{"formula": "orthorhombic magnesium germanium nitride", "xc": "r2SCAN+rVV10", "lattice thermal conductivity in its best direction at 300 K by the Boltzmann equation in r2SCAN [W/(m K)]": 68.74}
{"formula": "antiperovskite Sr3SbN", "sg": "Pm-3m", "xc": "r2SCAN+rVV10", "lattice thermal conductivity in its best direction at 300 K by the Boltzmann equation in r2SCAN [W/(m K)]": 2.78}
{"formula": "cadmium diarsenide", "sg": "No. 98", "case": "temperature: 300", "xc": "r2SCAN+rVV10", "lattice thermal conductivity in its best direction at 300 K by the Boltzmann equation in r2SCAN [W/(m K)]": 5.26, "mean lattice thermal conductivity with one isotope of each element at 300 K by the Boltzmann equation in r2SCAN [W/(m K)]": 3.56, "share of the heat-carrying phonons' scattering that is by four-phonon collisions at 300 K by the Boltzmann equation in r2SCAN [%]": 12.1, "free path beyond which half of the heat is carried at 300 K by the Boltzmann equation in r2SCAN [nm]": 53.5, "lattice thermal conductivity along a at 300 K by the Boltzmann equation in r2SCAN [W/(m K)]": 2.67, "lattice thermal conductivity along b at 300 K by the Boltzmann equation in r2SCAN [W/(m K)]": 2.67}
{"formula": "Cs4ZnBeSn2Te8", "sg": "Cc", "xc": "r2SCAN+rVV10", "lattice thermal conductivity in its best direction at 300 K by the Boltzmann equation in r2SCAN [W/(m K)]": 0.35}
{"formula": "ordered InAs₀.₂₅P₀.₇₅", "sg": "No. 121", "xc": "r2SCAN+rVV10", "lattice thermal conductivity in its best direction at 300 K by the Boltzmann equation in r2SCAN [W/(m K)]": 36.02}
{"formula": "CaMg2Se3", "sg": "P-3m1", "case": "temperature: 300, grain: 20", "xc": "r2SCAN+rVV10", "lattice thermal conductivity in its best direction at 300 K by the Boltzmann equation in r2SCAN [W/(m K)]": 6.39, "mean lattice thermal conductivity with one isotope of each element at 300 K by the Boltzmann equation in r2SCAN [W/(m K)]": 6.03, "share of the heat-carrying phonons' scattering that is by four-phonon collisions at 300 K by the Boltzmann equation in r2SCAN [%]": 11.3, "free path beyond which half of the heat is carried at 300 K by the Boltzmann equation in r2SCAN [nm]": 19.1, "lattice thermal conductivity along a at 300 K by the Boltzmann equation in r2SCAN [W/(m K)]": 5.55, "lattice thermal conductivity along b at 300 K by the Boltzmann equation in r2SCAN [W/(m K)]": 5.55}
{"formula": "β-Ca₃Al₂N₄", "xc": "r2SCAN meta-GGA", "lattice thermal conductivity in its best direction at 300 K by the Boltzmann equation in r2SCAN [W/(m K)]": 6.71}
{"formula": "Cu2HgZn2Si2Te8", "sg": "P-4", "case": "temperature: 300", "xc": "r2SCAN meta-GGA", "lattice thermal conductivity in its best direction at 300 K by the Boltzmann equation in r2SCAN [W/(m K)]": 2.86, "mean lattice thermal conductivity with one isotope of each element at 300 K by the Boltzmann equation in r2SCAN [W/(m K)]": 2.38, "share of the heat-carrying phonons' scattering that is by four-phonon collisions at 300 K by the Boltzmann equation in r2SCAN [%]": 14.9, "free path beyond which half of the heat is carried at 300 K by the Boltzmann equation in r2SCAN [nm]": 63.4, "lattice thermal conductivity along a at 300 K by the Boltzmann equation in r2SCAN [W/(m K)]": 2.86, "lattice thermal conductivity along b at 300 K by the Boltzmann equation in r2SCAN [W/(m K)]": 2.86}
{"formula": "Al2Si2O7", "sg": "P21/c", "xc": "r2SCAN meta-GGA", "lattice thermal conductivity in its best direction at 300 K by the Boltzmann equation in r2SCAN [W/(m K)]": 21.49}
{"formula": "α-SnO", "sg": "P4/nmm", "case": "temperature: 300", "xc": "r2SCAN+rVV10", "remark": "without scattering by electrons", "lattice thermal conductivity in its best direction at 300 K by the Boltzmann equation in r2SCAN [W/(m K)]": 12.24, "mean lattice thermal conductivity with one isotope of each element at 300 K by the Boltzmann equation in r2SCAN [W/(m K)]": 9.61, "lattice thermal conductivity along a at 300 K by the Boltzmann equation in r2SCAN [W/(m K)]": 12.24, "lattice thermal conductivity along b at 300 K by the Boltzmann equation in r2SCAN [W/(m K)]": 12.24, "lattice thermal conductivity along c at 300 K by the Boltzmann equation in r2SCAN [W/(m K)]": 4.00}
{"formula": "Pb₂HfSe₄", "sg": "No. 55", "case": "temperature: 300", "xc": "r2SCAN+rVV10", "lattice thermal conductivity in its best direction at 300 K by the Boltzmann equation in r2SCAN [W/(m K)]": 1.35, "mean lattice thermal conductivity with one isotope of each element at 300 K by the Boltzmann equation in r2SCAN [W/(m K)]": 0.88, "share of the heat-carrying phonons' scattering that is by four-phonon collisions at 300 K by the Boltzmann equation in r2SCAN [%]": 10.2, "free path beyond which half of the heat is carried at 300 K by the Boltzmann equation in r2SCAN [nm]": 5.9, "lattice thermal conductivity along a at 300 K by the Boltzmann equation in r2SCAN [W/(m K)]": 0.65, "lattice thermal conductivity along b at 300 K by the Boltzmann equation in r2SCAN [W/(m K)]": 0.64}
{"formula": "Ca2Ge", "sg": "Fm-3m", "case": "temperature: 300", "xc": "r2SCAN meta-GGA", "lattice thermal conductivity in its best direction at 300 K by the Boltzmann equation in r2SCAN [W/(m K)]": 6.50, "mean lattice thermal conductivity with one isotope of each element at 300 K by the Boltzmann equation in r2SCAN [W/(m K)]": 6.77, "share of the heat-carrying phonons' scattering that is by four-phonon collisions at 300 K by the Boltzmann equation in r2SCAN [%]": 9.0, "free path beyond which half of the heat is carried at 300 K by the Boltzmann equation in r2SCAN [nm]": 15.1, "lattice thermal conductivity along a at 300 K by the Boltzmann equation in r2SCAN [W/(m K)]": 6.50, "lattice thermal conductivity along b at 300 K by the Boltzmann equation in r2SCAN [W/(m K)]": 6.50}
{"formula": "delafossite AuAlO₂", "sg": "No. 166", "case": "temperature: 300", "xc": "r2SCAN meta-GGA", "lattice thermal conductivity in its best direction at 300 K by the Boltzmann equation in r2SCAN [W/(m K)]": 39.98, "mean lattice thermal conductivity with one isotope of each element at 300 K by the Boltzmann equation in r2SCAN [W/(m K)]": 38.23, "share of the heat-carrying phonons' scattering that is by four-phonon collisions at 300 K by the Boltzmann equation in r2SCAN [%]": 12.3, "free path beyond which half of the heat is carried at 300 K by the Boltzmann equation in r2SCAN [nm]": 46.7, "lattice thermal conductivity along a at 300 K by the Boltzmann equation in r2SCAN [W/(m K)]": 39.98, "lattice thermal conductivity along b at 300 K by the Boltzmann equation in r2SCAN [W/(m K)]": 39.98}
{"formula": "K2MgS2", "sg": "Ibam", "case": "temperature: 300", "xc": "r2SCAN meta-GGA", "lattice thermal conductivity in its best direction at 300 K by the Boltzmann equation in r2SCAN [W/(m K)]": 2.25, "mean lattice thermal conductivity with one isotope of each element at 300 K by the Boltzmann equation in r2SCAN [W/(m K)]": 1.63, "share of the heat-carrying phonons' scattering that is by four-phonon collisions at 300 K by the Boltzmann equation in r2SCAN [%]": 13.5, "free path beyond which half of the heat is carried at 300 K by the Boltzmann equation in r2SCAN [nm]": 8.0, "lattice thermal conductivity along a at 300 K by the Boltzmann equation in r2SCAN [W/(m K)]": 1.44, "lattice thermal conductivity along b at 300 K by the Boltzmann equation in r2SCAN [W/(m K)]": 1.16}
{"formula": "ZnGeN2", "sg": "I-42d", "case": "temperature: 300, grain: 20", "xc": "r2SCAN meta-GGA", "lattice thermal conductivity in its best direction at 300 K by the Boltzmann equation in r2SCAN [W/(m K)]": 69.26, "mean lattice thermal conductivity with one isotope of each element at 300 K by the Boltzmann equation in r2SCAN [W/(m K)]": 70.04, "share of the heat-carrying phonons' scattering that is by four-phonon collisions at 300 K by the Boltzmann equation in r2SCAN [%]": 3.6, "free path beyond which half of the heat is carried at 300 K by the Boltzmann equation in r2SCAN [nm]": 318.8, "lattice thermal conductivity along a at 300 K by the Boltzmann equation in r2SCAN [W/(m K)]": 61.54, "lattice thermal conductivity along b at 300 K by the Boltzmann equation in r2SCAN [W/(m K)]": 61.54}
{"formula": "AlSb", "sg": "F-43m", "case": "temperature: 300", "lab value": "thermal conductivity 56 W/(m K)", "xc": "r2SCAN+rVV10", "lattice thermal conductivity in its best direction at 300 K by the Boltzmann equation in r2SCAN [W/(m K)]": 56.38, "mean lattice thermal conductivity with one isotope of each element at 300 K by the Boltzmann equation in r2SCAN [W/(m K)]": 58.78, "share of the heat-carrying phonons' scattering that is by four-phonon collisions in r2SCAN with dispersion forces at 300 K [%]": 21, "free path beyond which half of the heat is carried at 300 K by the Boltzmann equation in r2SCAN [nm]": 325.0, "lattice thermal conductivity along a at 300 K by the Boltzmann equation in r2SCAN [W/(m K)]": 56.38, "lattice thermal conductivity along b at 300 K by the Boltzmann equation in r2SCAN [W/(m K)]": 56.38}
{"formula": "CuIrO₂", "sg": "No. 166", "case": "temperature: 300", "xc": "r2SCAN meta-GGA", "lattice thermal conductivity in its best direction at 300 K by the Boltzmann equation in r2SCAN [W/(m K)]": 86.65, "mean lattice thermal conductivity with one isotope of each element at 300 K by the Boltzmann equation in r2SCAN [W/(m K)]": 81.68, "share of the heat-carrying phonons' scattering that is by four-phonon collisions at 300 K by the Boltzmann equation in r2SCAN [%]": 15.2, "free path beyond which half of the heat is carried at 300 K by the Boltzmann equation in r2SCAN [nm]": 139.2, "lattice thermal conductivity along a at 300 K by the Boltzmann equation in r2SCAN [W/(m K)]": 86.65, "lattice thermal conductivity along b at 300 K by the Boltzmann equation in r2SCAN [W/(m K)]": 86.65}
{"formula": "AgIn3Sb2Te2", "sg": "P-4m2", "case": "temperature: 300", "xc": "r2SCAN+rVV10", "remark": "without scattering by electrons", "lattice thermal conductivity in its best direction at 300 K by the Boltzmann equation in r2SCAN [W/(m K)]": 2.94, "mean lattice thermal conductivity with one isotope of each element at 300 K by the Boltzmann equation in r2SCAN [W/(m K)]": 2.55, "lattice thermal conductivity along a at 300 K by the Boltzmann equation in r2SCAN [W/(m K)]": 2.94, "lattice thermal conductivity along b at 300 K by the Boltzmann equation in r2SCAN [W/(m K)]": 2.94, "lattice thermal conductivity along c at 300 K by the Boltzmann equation in r2SCAN [W/(m K)]": 1.74}
{"formula": "lithium aluminium oxide", "sg": "No. 122", "case": "temperature: 300", "lab value": "LiAlO2 (P41212): thermal conductivity 13.5 W/(m K) (300 K, experimental value quoted from Ortiz et al.)", "xc": "r2SCAN meta-GGA", "lattice thermal conductivity in its best direction at 300 K by the Boltzmann equation in r2SCAN [W/(m K)]": 37.56, "mean lattice thermal conductivity with one isotope of each element at 300 K by the Boltzmann equation in r2SCAN [W/(m K)]": 30.58, "share of the heat-carrying phonons' scattering that is by four-phonon collisions at 300 K by the Boltzmann equation in r2SCAN [%]": 5.0, "free path beyond which half of the heat is carried at 300 K by the Boltzmann equation in r2SCAN [nm]": 38.9, "lattice thermal conductivity along a at 300 K by the Boltzmann equation in r2SCAN [W/(m K)]": 26.27, "lattice thermal conductivity along b at 300 K by the Boltzmann equation in r2SCAN [W/(m K)]": 26.27}
{"formula": "K₅AlO₄", "sg": "No. 14", "case": "temperature: 300", "xc": "r2SCAN meta-GGA", "lattice thermal conductivity in its best direction at 300 K by the Boltzmann equation in r2SCAN [W/(m K)]": 1.31, "mean lattice thermal conductivity with one isotope of each element at 300 K by the Boltzmann equation in r2SCAN [W/(m K)]": 1.10, "share of the heat-carrying phonons' scattering that is by four-phonon collisions at 300 K by the Boltzmann equation in r2SCAN [%]": 12.7, "free path beyond which half of the heat is carried at 300 K by the Boltzmann equation in r2SCAN [nm]": 13.1, "lattice thermal conductivity along a at 300 K by the Boltzmann equation in r2SCAN [W/(m K)]": 1.29, "lattice thermal conductivity along b at 300 K by the Boltzmann equation in r2SCAN [W/(m K)]": 0.94}
{"formula": "Zn₃BeSe₄", "sg": "No. 160", "case": "temperature: 300", "xc": "r2SCAN meta-GGA", "lattice thermal conductivity in its best direction at 300 K by the Boltzmann equation in r2SCAN [W/(m K)]": 16.10, "mean lattice thermal conductivity with one isotope of each element at 300 K by the Boltzmann equation in r2SCAN [W/(m K)]": 16.18, "share of the heat-carrying phonons' scattering that is by four-phonon collisions at 300 K by the Boltzmann equation in r2SCAN [%]": 13.0, "free path beyond which half of the heat is carried at 300 K by the Boltzmann equation in r2SCAN [nm]": 195.1, "lattice thermal conductivity along a at 300 K by the Boltzmann equation in r2SCAN [W/(m K)]": 16.10, "lattice thermal conductivity along b at 300 K by the Boltzmann equation in r2SCAN [W/(m K)]": 16.10}
{"formula": "pyrite-type nickelous fluoride", "case": "temperature: 300", "xc": "r2SCAN meta-GGA", "remark": "without scattering by spins", "lattice thermal conductivity in its best direction at 300 K by the Boltzmann equation in r2SCAN [W/(m K)]": 12.81, "mean lattice thermal conductivity with one isotope of each element at 300 K by the Boltzmann equation in r2SCAN [W/(m K)]": 13.02, "lattice thermal conductivity along a at 300 K by the Boltzmann equation in r2SCAN [W/(m K)]": 12.81, "lattice thermal conductivity along b at 300 K by the Boltzmann equation in r2SCAN [W/(m K)]": 12.81, "lattice thermal conductivity along c at 300 K by the Boltzmann equation in r2SCAN [W/(m K)]": 12.81}
{"formula": "Ba₆ZrO₈", "sg": "No. 225", "xc": "r2SCAN meta-GGA", "lattice thermal conductivity in its best direction at 300 K by the Boltzmann equation in r2SCAN [W/(m K)]": 1.80}
{"formula": "hafnium(IV) oxide", "sg": "No. 60", "case": "temperature: 300", "lab value": "HfO2 (phase not stated): thermal conductivity 1.14 W/(m K) (298 to 698 K)", "xc": "r2SCAN meta-GGA", "lattice thermal conductivity in its best direction at 300 K by the Boltzmann equation in r2SCAN [W/(m K)]": 15.16, "mean lattice thermal conductivity with one isotope of each element at 300 K by the Boltzmann equation in r2SCAN [W/(m K)]": 13.37, "share of the heat-carrying phonons' scattering that is by four-phonon collisions at 300 K by the Boltzmann equation in r2SCAN [%]": 3.5, "free path beyond which half of the heat is carried at 300 K by the Boltzmann equation in r2SCAN [nm]": 43.0, "lattice thermal conductivity along a at 300 K by the Boltzmann equation in r2SCAN [W/(m K)]": 14.95, "lattice thermal conductivity along b at 300 K by the Boltzmann equation in r2SCAN [W/(m K)]": 9.67}
{"formula": "ordered Ga₀.₂Al₀.₈N", "sg": "No. 156", "case": "temperature: 300, grain: 20", "xc": "r2SCAN meta-GGA", "lattice thermal conductivity in its best direction at 300 K by the Boltzmann equation in r2SCAN [W/(m K)]": 187.55, "mean lattice thermal conductivity with one isotope of each element at 300 K by the Boltzmann equation in r2SCAN [W/(m K)]": 149.74, "share of the heat-carrying phonons' scattering that is by four-phonon collisions at 300 K by the Boltzmann equation in r2SCAN [%]": 2.0, "free path beyond which half of the heat is carried at 300 K by the Boltzmann equation in r2SCAN [nm]": 183.1, "lattice thermal conductivity along a at 300 K by the Boltzmann equation in r2SCAN [W/(m K)]": 187.55, "lattice thermal conductivity along b at 300 K by the Boltzmann equation in r2SCAN [W/(m K)]": 187.55}
{"formula": "ZnSiS₃", "sg": "No. 136", "case": "temperature: 300", "xc": "r2SCAN meta-GGA", "lattice thermal conductivity in its best direction at 300 K by the Boltzmann equation in r2SCAN [W/(m K)]": 7.56, "mean lattice thermal conductivity with one isotope of each element at 300 K by the Boltzmann equation in r2SCAN [W/(m K)]": 7.29, "share of the heat-carrying phonons' scattering that is by four-phonon collisions at 300 K by the Boltzmann equation in r2SCAN [%]": 11.3, "free path beyond which half of the heat is carried at 300 K by the Boltzmann equation in r2SCAN [nm]": 131.2, "lattice thermal conductivity along a at 300 K by the Boltzmann equation in r2SCAN [W/(m K)]": 6.87, "lattice thermal conductivity along b at 300 K by the Boltzmann equation in r2SCAN [W/(m K)]": 6.87}
{"formula": "InAlSb2", "sg": "R3m", "case": "temperature: 300", "xc": "r2SCAN+rVV10", "lattice thermal conductivity in its best direction at 300 K by the Boltzmann equation in r2SCAN [W/(m K)]": 18.05, "mean lattice thermal conductivity with one isotope of each element at 300 K by the Boltzmann equation in r2SCAN [W/(m K)]": 16.59, "share of the heat-carrying phonons' scattering that is by four-phonon collisions in r2SCAN with dispersion forces at 300 K [%]": 19, "free path beyond which half of the heat is carried at 300 K by the Boltzmann equation in r2SCAN [nm]": 128.5, "lattice thermal conductivity along a at 300 K by the Boltzmann equation in r2SCAN [W/(m K)]": 18.05, "lattice thermal conductivity along b at 300 K by the Boltzmann equation in r2SCAN [W/(m K)]": 18.05}
{"formula": "AgAuAs₂Te₂", "sg": "No. 2", "xc": "r2SCAN+rVV10", "lattice thermal conductivity in its best direction at 300 K by the Boltzmann equation in r2SCAN [W/(m K)]": 3.01}
{"formula": "CeTh₇O₁₆", "sg": "No. 225", "case": "temperature: 300", "xc": "r2SCAN meta-GGA", "lattice thermal conductivity in its best direction at 300 K by the Boltzmann equation in r2SCAN [W/(m K)]": 10.40, "mean lattice thermal conductivity with one isotope of each element at 300 K by the Boltzmann equation in r2SCAN [W/(m K)]": 10.41, "share of the heat-carrying phonons' scattering that is by four-phonon collisions at 300 K by the Boltzmann equation in r2SCAN [%]": 3.5, "free path beyond which half of the heat is carried at 300 K by the Boltzmann equation in r2SCAN [nm]": 37.0, "lattice thermal conductivity along a at 300 K by the Boltzmann equation in r2SCAN [W/(m K)]": 10.40, "lattice thermal conductivity along b at 300 K by the Boltzmann equation in r2SCAN [W/(m K)]": 10.40}
{"formula": "half-Heusler TaFeSb", "sg": "F-43m", "case": "temperature: 300", "lab value": "thermal conductivity 8.8 W/(m K) (polycrystal, 295 K, laser flash)", "xc": "r2SCAN meta-GGA", "lattice thermal conductivity in its best direction at 300 K by the Boltzmann equation in r2SCAN [W/(m K)]": 31.01, "mean lattice thermal conductivity with one isotope of each element at 300 K by the Boltzmann equation in r2SCAN [W/(m K)]": 31.29, "share of the heat-carrying phonons' scattering that is by four-phonon collisions at 300 K by the Boltzmann equation in r2SCAN [%]": 3.2, "free path beyond which half of the heat is carried at 300 K by the Boltzmann equation in r2SCAN [nm]": 64.8, "lattice thermal conductivity along a at 300 K by the Boltzmann equation in r2SCAN [W/(m K)]": 31.01, "lattice thermal conductivity along b at 300 K by the Boltzmann equation in r2SCAN [W/(m K)]": 31.01}
{"formula": "Ge3N4", "sg": "P31c", "case": "temperature: 300", "xc": "r2SCAN meta-GGA", "lattice thermal conductivity in its best direction at 300 K by the Boltzmann equation in r2SCAN [W/(m K)]": 59.21, "mean lattice thermal conductivity with one isotope of each element at 300 K by the Boltzmann equation in r2SCAN [W/(m K)]": 49.82, "share of the heat-carrying phonons' scattering that is by four-phonon collisions at 300 K by the Boltzmann equation in r2SCAN [%]": 2.5, "free path beyond which half of the heat is carried at 300 K by the Boltzmann equation in r2SCAN [nm]": 349.7, "lattice thermal conductivity along a at 300 K by the Boltzmann equation in r2SCAN [W/(m K)]": 39.06, "lattice thermal conductivity along b at 300 K by the Boltzmann equation in r2SCAN [W/(m K)]": 39.06}
{"formula": "K₁₀Zn₄Ge₄Se₃S₁₄", "sg": "No. 119", "case": "temperature: 300", "xc": "r2SCAN meta-GGA", "lattice thermal conductivity in its best direction at 300 K by the Boltzmann equation in r2SCAN [W/(m K)]": 0.39, "mean lattice thermal conductivity with one isotope of each element at 300 K by the Boltzmann equation in r2SCAN [W/(m K)]": 0.38, "share of the heat-carrying phonons' scattering that is by four-phonon collisions at 300 K by the Boltzmann equation in r2SCAN [%]": 12.6, "free path beyond which half of the heat is carried at 300 K by the Boltzmann equation in r2SCAN [nm]": 12.4, "lattice thermal conductivity along a at 300 K by the Boltzmann equation in r2SCAN [W/(m K)]": 0.37, "lattice thermal conductivity along b at 300 K by the Boltzmann equation in r2SCAN [W/(m K)]": 0.37}